{"formula": "Pb3S2Se", "sg": "P-3m1", "case": "(11-20) facet, thickness t = 6.3 Å", "xc": "PBEsol", "work function [eV]": 4.24}
{"formula": "YIrC2", "sg": "Amm2", "case": "(010) surface, 11.6 Å film", "xc": "optB88-vdW", "work function [eV]": 4.30}
{"formula": "IrTiSi2", "sg": "P21/m", "case": "(010) facet, thickness t = 6.0 Å", "xc": "PBEsol", "work function [eV]": 4.71}
{"formula": "SnCdAg2", "sg": "P21/m", "case": "(010) facet, thickness t = 7.2 Å", "xc": "PBE", "work function [eV]": 4.32}
{"formula": "V5S4", "sg": "I4/m", "case": "(110) surface, 6.3 Å film", "xc": "r2SCAN", "work function [eV]": 3.57}
{"formula": "dicobalt phosphide", "sg": "Pnma", "case": "(001) facet, thickness t = 13.1 Å", "xc": "PBEsol", "work function [eV]": 4.94}
{"formula": "PdPtGe2", "sg": "Pmn21", "case": "(100) facet, thickness t = 5.5 Å", "xc": "r2SCAN", "work function [eV]": 4.64}
{"formula": "CuAl", "case": "(100)-oriented film, roughly 9 Å in thickness, outermost Al sites occupied by Pt", "xc": "r2SCAN", "work function [eV]": 4.49}
{"formula": "Cu3Ni2", "case": "(001)-oriented film, slab thickness ca. 12 Å, Miller indices {110} in the underlying cubic lattice, Rh substitution at the outermost Cu positions", "xc": "PBEsol", "work function [eV]": 5.10}
{"formula": "Mg2Cd", "sg": "Cmcm", "case": "(001) surface, 12.6 Å film", "xc": "PBE", "work function [eV]": 3.81}
{"formula": "PbBaSO6", "sg": "F-43m", "case": "(110) facet, thickness t = 5.9 Å", "xc": "r2SCAN", "remark": "doubtful: the cells may differ in a second way, such as a distortion that only some of them made, so their differences needn't come from the stated change", "work function [eV]": 4.20}
{"formula": "palladium diselenide", "sg": "Pa-3", "case": "(001) facet, thickness t = 6.3 Å", "xc": "RPBE", "work function [eV]": 5.00, "experimental value": "PdSe2 (puckered pentagonal layered, Pbca): work function = 4.88 eV (film, 20 layers, Kelvin probe force microscopy)"}
{"formula": "iron monoantimonide", "sg": "P63/mmc", "case": "(10-10) facet, thickness t = 10.3 Å", "xc": "PBEsol", "work function [eV]": 4.63}
{"formula": "ordered W0.4Mo0.6", "sg": "C2/m", "case": "(100) facet, thickness t = 19.2 Å", "xc": "PBE", "work function [eV]": 4.04}
{"formula": "Sc2Ni2Sn", "sg": "P4/mbm", "case": "(100) surface, 3.5 Å film", "xc": "LDA", "work function [eV]": 3.47}
{"formula": "Mn2LaSi2", "sg": "I4/mmm", "case": "(101) facet, thickness t = 11.1 Å", "xc": "LDA", "work function [eV]": 4.78}